V<sub>6</sub>InSn (#38), without spin polarization by r2SCAN -> computed band gap 0.0 eV
FeTaO<sub>4</sub> (#13) by r²SCAN+U+rVV10 -> computed band gap 3.0 eV
TiMn<sub>2</sub> (#166) by r2SCAN -> computed band gap 0.0 eV
SbC2N2F5 (Cmcm) by HSE06+D3 -> computed band gap 6.5 eV
BaHgSnTe<sub>4</sub> (#40) by G0W0 with spin-orbit coupling -> computed band gap 1.2 eV
Th3BiSb3 (R3c) by HSE06 -> computed band gap 0.2 eV
KCN (P4/mmm) by r2SCAN -> computed band gap 3.1 eV
Li<sub>2</sub>AgF<sub>6</sub> (#2) by HSE06 -> computed band gap 3.1 eV
Zn<sub>2</sub>Ti<sub>3</sub>O<sub>8</sub> (#4) by DD-RSH-CAM with spin-orbit coupling -> computed band gap 7.3 eV
ScGaO2 (R-3m) by r2SCAN -> computed band gap 0.0 eV
Y<sub>3</sub>VAl<sub>12</sub>C<sub>12</sub> (#164) by r2SCAN -> computed band gap 0.1 eV
WO<sub>2</sub>Cl<sub>2</sub> (#26) by r²SCAN+U+rVV10 -> computed band gap 2.5 eV; vs experiment: WO2Cl2 (Cc): band gap 2.8 eV (UV-vis diffuse reflectance)
HfTi<sub>2</sub>O<sub>6</sub> (#15) by r2SCAN -> computed band gap 3.1 eV
AgAt (#225) by r²SCAN+rVV10 (remark: without spin-orbit coupling) -> computed band gap 0.5 eV
Mg6Mo2O9 (C2/m) by r²SCAN+U -> computed band gap 3.6 eV
Ba<sub>4</sub>Sb<sub>2</sub>O<sub>9</sub> (#14) by r2SCAN -> computed band gap 2.7 eV
ZrO<sub>2</sub> (#205) by r2SCAN -> computed band gap 3.8 eV; vs experiment: ZrO2 (P21/c): band gap 5.5 eV
Y<sub>2</sub>ScZrO<sub>5</sub>N (#160) by HSE06 -> computed band gap 3.2 eV
FrRbRaSrBi<sub>2</sub> (#26) by r2SCAN -> computed band gap 0.8 eV
Al<sub>2</sub>V<sub>2</sub>O<sub>7</sub> (#2) by HSE06 -> computed band gap 2.4 eV
PbF<sub>2</sub> (#194) by G0W0 with spin-orbit coupling -> computed band gap 5.9 eV; vs experiment: PbF2 (cubic, Fm-3m): band gap 5.0 eV
CuZrO<sub>3</sub> (#62) by HSE06 -> computed band gap 3.4 eV
Fe<sub>2</sub>V<sub>2</sub>O<sub>7</sub> (#15) by r²SCAN+U -> computed band gap 1.5 eV
Ni₂O₆RuSc (#146) by r²SCAN+U -> computed band gap 1.0 eV
MnFe<sub>5</sub>B<sub>3</sub> (#127) by r2SCAN -> computed band gap 0.0 eV
LiMnRhO<sub>4</sub> (#91) by HSE06 -> computed band gap 2.7 eV
NaMgZnTa2N5 (Cc) by HSE06 -> computed band gap 3.7 eV
BiNiO<sub>2</sub>F (#74) by HSE06 -> computed band gap 2.9 eV
Mn<sub>2</sub>Os<sub>2</sub>O<sub>7</sub> (#98) by HSE06 -> computed band gap 1.3 eV
KCu<sub>3</sub>O<sub>4</sub> (#12) by HSE06 -> computed band gap 1.9 eV
cotunnite TiO<sub>2</sub> by HSE06 -> computed band gap 3.3 eV; vs experiment: TiO2 (phase not stated): band gap 3.0 eV (bulk)
BaGa<sub>3</sub>SbO<sub>5</sub> (#8) by r2SCAN -> computed band gap 0.5 eV